DFT results

compound  space group  case  theory  E_form [eV/atom]  expt.
Hg2Mo2O7  P2/c  -  r2SCAN+U  -1.52  -
Gd2AgTl  Fm-3m  -  r2SCAN meta-GGA  -0.38  -
Sc4PdZn3  P4/mmm  -  r2SCAN meta-GGA  -0.54  -
Sc2Ni2Sn  P4/mbm  -  r2SCAN meta-GGA  -0.59  -
La4Au2O  I4/mmm  -  r2SCAN meta-GGA  -1.37  -
Ca3Al3N5  P-1  -  r2SCAN meta-GGA  -1.40  -
brucite (Mg(OH)2)  -  -  r2SCAN+rVV10  -1.91  formation enthalpy -924.3 kJ/mol (at 298 K)
K2NaCl3  P-3m1  -  r2SCAN+rVV10  -2.23  -
GeAsSe  C2/m  -  r2SCAN+rVV10  -0.14  -
trirutile Cr2WO6  -  -  r2SCAN+U  -2.32  -
Zr2Mn4P3  P-62m  -  r2SCAN meta-GGA  -0.91  -
calcite-type ScBO3  -  -  r2SCAN meta-GGA  -3.27  -
zinc-blende MnTe  -  -  r2SCAN+rVV10  -0.54  MnTe (P63/mmc): formation enthalpy -0.5768 eV/atom (powder, 298 K, calorimetry)
LaNiAs2  P21/m  spin-unpolarized  r2SCAN meta-GGA  -1.00  -
MgVF5  C2/c  -  r2SCAN+U  -3.38  -
Li7TaO6  P1  -  r2SCAN meta-GGA  -2.40  -